According to GGA-PBEsol, IrNi$_{5}$ in C2/m, no. 12 (-1.6% uniaxial strain along [001]) has a unit-cell parameter a of 7.913 angstrom, a lattice constant b of 3.569 angstrom, a unit cell dimension c of 4.926 angstrom, a ρ$_{calc}$ of 12.23 g/cm³, an average nearest-neighbour interatomic distance of 2.444 angstrom and a distance from iridium to the closest atom in its first coordination shell of 2.463 angstrom.
Experimentally, AlCuSe2 (I-42d) has a volume of 21.54 Å³/atom (diffraction). According to HSE, chalcopyrite AlCuSe$_{2}$ in I$\bar{4}$2d, no. 122 has a V/N of 22 Å3/atom.
At the GFN1-xTB (tight binding) level, B$_{6}$In$_{2}$N$_{5}$P$_{3}$ in P3m1, no. 156 shows a density of states within about 0.4 eV of the Fermi energy of 0.061 states/eV per atom.
According to GGA-PBEsol, Ca$_{2}$IrO$_{6}$Zn in R3, no. 146 has a V/N of 12 Å3/atom.
At the PET-OMat-S (machine-learned potential) level, Co$_{2}$CsSe$_{2}$ in I4/mmm, no. 139 shows a V/N of 23 Å3/atom.
At the rev-vdW-DF2 level, S$_{2}$Se$_{2}$Sn$_{2}$Te$_{2}$Ti in C2/m, no. 12 (remark: doubtful) shows a density of states within about 0.2 eV of the Fermi energy of 0.335 states/eV per atom.
At the r2SCAN+D3(BJ) level, Br$_{4}$C in Fdd2, no. 43 shows a calculated VBM–CBM gap of 2.9 eV.
At the SCAN0 level, MgBeSnPbAs4 in P1 (remark: doubtful: it includes the strain energy of another functional's geometry) shows a total energy with respect to the I$\bar{4}$-ordered phase of -5.174 meV atom⁻¹.
At the r²SCAN level, Ca$_{2}$MnO$_{3}$ in Immm, no. 71 (+2.4% uniaxial strain along [010]) (remark: doubtful) shows a directional harmonic mean hole mass ⟨1/m$_{h}$*⟩⁻¹ of 5.344 mₑ.
According to GGA-PBEsol, Al$_{3}$AuO$_{6}$ in P$\bar{1}$, no. 2 (at 4 GPa) has a calculated lowest direct bandgap of 1.819 eV.
According to PET-OMat-S (machine-learned potential), Ga$_{3}$La$_{3}$Ru$_{2}$ in C2/m, no. 12 has a bulk modulus of 62 GPa.
According to SevenNet-0 (machine-learned potential), CIn$_{2}$NY$_{6}$ in P4/mmm, no. 123 has a lowest zone-center optical phonon frequency (negative if imaginary) of 48.64 1/cm.
At the HSE level, BaFeLaMg$_{2}$ in P4/mmm, no. 123 (+1% biaxial strain in the (001) plane) shows a calculated VBM–CBM gap of 0.0 eV.
According to SG4, Sn4S3Te in Cmmm (at 4 GPa) has a calculated VBM–CBM gap of 0.0 eV.
According to HSE06+D3, Hf$_{2}$PtSe$_{3}$Te$_{3}$ in Cm, no. 8 (+1.6% uniaxial strain along [100], other dimensions held) has a calculated VBM–CBM gap of 0.8 eV.
According to PET-OMat-S (machine-learned potential), NbCo3Zn2 in P4/mmm (remark: without LO-TO splitting) has a highest phonon wavenumber at q = 0 (without LO–TO splitting) of 238 1/cm.